DFT-PBEsol gives VGa3 in Pm-3n (at 15 GPa) (remark: not the ground state; doubtful) a unit cell dimension a of 4.793 Å, a crystallographic density Dx of 7.845 g/cm³, a ⟨dNN⟩ of 2.467 Å, a min. Ga–1NN distance of 2.397 Å, a maximum distance from Ga to its first-shell neighbors of 2.935 Å and a volume change of -12.14 %.
WC gives Co3Pd in C2/m (+1.5% biaxial strain in the (001) plane) an electronic density of states near the Fermi level (within about 0.2 eV) of 0.996 states/eV per atom, a spin polarization ratio near the Fermi energy of -71.07 % and a highest spin magnetic moment among all atomic sites of 1.791 μ_B.
Measurements on Sb (R-3m) find a Young's modulus of 77.911 GPa (polycrystal), a Poisson's ratio of 0.33 (293 K), a longitudinal speed of sound of 3.14 km/s (298 K) and a transverse speed of sound of 1.73 km/s (293 K). Measurements on Sb (trigonal, R-3m) find a shear modulus of 20 GPa. r²SCAN+D4 gives Sb in Im-3m an electronic density of states near the Fermi level (within about 0.4 eV) of 0.583 states/eV per atom, an arithmetic mean of the Voigt and Reuss shear moduli of 27.01 GPa, a polycrystalline Young's modulus (Hill) of 71.55 GPa, a VRH Poisson's ratio of 0.325, a longitudinal sound speed in the polycrystalline material of 3.682 km s⁻¹ and an isotropic aggregate VS of 1.877 km s⁻¹.
rigid-ion Morse (force field) gives Ba2ZrSnO6 in Fm-3m (+1.5% uniaxial strain along [111], other dimensions held) an energy relative to the unstrained structure of 2.828 meV/atom and a uniaxial normal stress (compression negative) of 4.129 GPa.
PET-OMat-S (machine-learned potential) predicts that Zn3SSeTe in P3m1 (remark: without LO-TO splitting) has a highest Γ-point phonon frequency of 307 cm^-1.
AM05 predicts that Ag2PdSnO4 in I-4m2 has an electronic density of states near the Fermi level (within about 0.2 eV) of 0.317 states/eV per atom.
PBE+D3 predicts that ordered HgSe0.5Te0.5 in R3m (+2% uniaxial strain along [0001]) has a cell volume per atom of 33 Å3/atom.
In the lab, MgCr2O4 (Fd-3m) at ambient pressure shows an ordered moment of 2.63 μB (for Cr, 4.2 K). DFT-PBE gives MgCr2O4 in Fd-3m (at 5 GPa) an arithmetic mean of the Voigt and Reuss shear moduli of 72.05 GPa, a polycrystalline Young's modulus (Hill) of 192.5 GPa, an elastic stiffness constant C11 of 257.4 GPa, an elastic stiffness constant C12 of 164.1 GPa, an elastic stiffness constant C44 of 96.41 GPa and a highest spin magnetic moment among all atomic sites of 2.841 μ_B.
DFT-PBEsol gives ordered Pt2Ge0.5Si0.5 in P-6m2 (at 2.5 GPa) an electronic density of states near the Fermi level (within about 0.2 eV) of 0.471 states/eV per atom.
PBE+U gives SrCaHf2O6 in Cmmm (remark: without LO-TO splitting) a highest Γ-point phonon frequency of 756 cm^-1.
DFT-PBEsol gives Tl2SiF6 in Fm-3m (-3% biaxial strain in the (111) plane, other dimensions held) (remark: doubtful) a static dielectric constant κ of 11.
DFT-PBEsol predicts that HfNb3WC5 in R3m has a unit cell dimension a of 3.153 Å, a lattice constant c of 38.51 Å, a crystallographic density Dx of 10.53 g/cm³, a ⟨dNN⟩ of 2.213 Å, a min. C–1NN distance of 2.168 Å and a maximum distance from C to its first-shell neighbors of 2.277 Å.
Measurements on NaO4I (I41/a) find a volume of 14.18 Å³/atom (diffraction). MACE-MPA-0 (machine-learned potential) predicts that scheelite-type NaO4I in I4_1/a has a cell volume per atom of 16 Å3/atom.
DFT-PBE predicts that TaW5N6 in P3m1 has an electronic density of states near the Fermi level (within about 0.4 eV) of 0.688 states/eV per atom.
PBEsol+D3(BJ) gives a nanosheet of bismuth(III) telluride (Bi2Te3) (remark: without LO-TO splitting) a highest Γ-point phonon frequency of 155 cm^-1.
DFT-r2SCAN predicts that MgSiTa2O8 in P2 has a cell volume per atom of 10 Å3/atom.